delta′-Ti2N [I41/amd, #141], (001) plane strained biaxially by +3%, remaining dimensions unchanged by GFN1-xTB (tight binding) -> energy relative to the unstrained cell 28.47 meV/atom, mean in-plane stress, positive in tension 11.25 GPa
Sn4Ge2Se3Te3 [P2/m, #10], under 4 GPa by PET-OMat-S (machine-learned potential) -> volume 26 Å³ per atom
Mn2SeO5 [C2/m] by r²SCAN -> largest spin moment on one atom 4.500 μB
Cs3RbCl4 [Cmmm] by PET-OMat-S (machine-learned potential) -> volume 36 Å³ per atom
In2PBr [R3m] by PET-OMAD-S+D3(BJ) (machine-learned potential) -> lowest optical phonon at the zone centre (negative if imaginary) 27.67 cm⁻¹
Mn2BiCl [P3m1, #156], under 3 GPa by revPBE -> largest spin moment on one atom 3.923 μB
W2CuAl5 [P4/mmm], -0.8% uniaxial strain along [100] by GGA-PBE -> density of states within about 0.2 eV of the Fermi level 0.118 states/eV per atom, energy relative to the unstrained cell 0.447 meV/atom, uniaxial stress, positive in tension -1.306 GPa
Ir3In [Pm-3m, #221] by DFT-LDA (remark: doubtful) -> mean Fermi velocity 3.196 10⁵ m/s
ordered Na0.5Li0.5NbSe3 [R32, #155], under 6 GPa by GGA-PBE -> change in volume -8.403 %
CrTaO4 [Cmcm] by GGA-PBEsol (remark: doubtful) -> hole mass (harmonic mean over directions) 2.453 m_e
SnPtS2Se2 [P3m1] by r²SCAN+D3(BJ) -> lattice constant a 3.679 Å, lattice constant c 23.10 Å, density 6.570 g/cm³, mean distance to the nearest neighbour 2.530 Å, shortest distance from Sn to its first shell of neighbours 2.572 Å, longest distance from Sn to its first shell of neighbours 2.673 Å
AgAlO2 [R-3m, #166] by MACE-MPA-0 (machine-learned potential) (remark: without LO-TO splitting) -> top optical phonon 592 cm⁻¹ [experimental value: highest zone-centre phonon = 711 cm⁻¹ (3-layer polytype, powder, Raman)]
GdRu2Pb2 [I4/mmm] by DFT-LDA -> net moment 1.4 μB per atom
Ni3N [P6322] by RPBE (remark: doubtful: it includes the strain energy of another functional's geometry) -> energy of formation 0.1 eV per atom
RuFe6 [C2/m, #12], uniaxially strained by +3% along [010] by GGA-PBE -> density of states within about 0.2 eV of the Fermi level 0.919 states/eV per atom, spin polarisation near the Fermi level 30.94 %, largest spin moment on one atom 2.438 μB
ordered Mg0.25Zn0.75O [Amm2, #38], uniaxially strained by -3.6% along [010] by rigid-ion Morse (force field) -> energy relative to the unstrained cell 5.202 meV/atom, uniaxial stress, positive in tension -4.109 GPa